Computed values

Calculations on Sr4V2O7 (space group Cmce) with PBE+U yield an atomic volume of 15.0 Å^3/atom.
Calculations on Sn2ZnO3 (space group C2/m) (under biaxial strain of +2% in the (001) plane) with DFT (PBEsol) yield an atomic volume of 16.6 Å^3/atom.
Calculations on wurtzite CdTe (space group P6_3mc) with DFT (PBE) yield an atomic volume of 35.9 Å^3/atom. When CdTe (F-43m) is measured, the volume is 34.01 Å³/atom (diffraction).
With PBE+D3(BJ), we obtain for W2S3Se (space group P-6m2) (P-6m2 order with 20% unlike pairs) an atomic volume of 18.0 Å^3/atom.